Computed values

As measured, unstrained Ni0.5Pt0.5 (alloy, Fm-3m) has a saturation moment per atom of 0.22 μB (average moment per atom).
Task: estimate the GGA-PBE result for NiPt (space group P3m1) (-1.6% biaxial strain in the (11-20) plane).
Answer: net magnetic moment μ 0.49 μ_B/atom

Task: estimate the GGA-PBEsol result for Pt3PdSi4 (space group Pm) (-0.75% uniaxial strain along [100]).
Answer: maximum first-shell Pt–neighbour separation r_max 2.916 angstrom and mean strain normal to the load axis 0.249 %

Task: estimate the PET-OMAD-S (machine-learned potential) result for WTi3Si4 (space group Pmm2).
Answer: formation enthalpy -0.47 eV atom⁻¹

Task: estimate the r²SCAN result for ordered Sc0.8In0.2N (space group Immm) ([001] axis strained by +2.4%, remaining dimensions unchanged).
Answer: CBM effective mass 0.35 m_0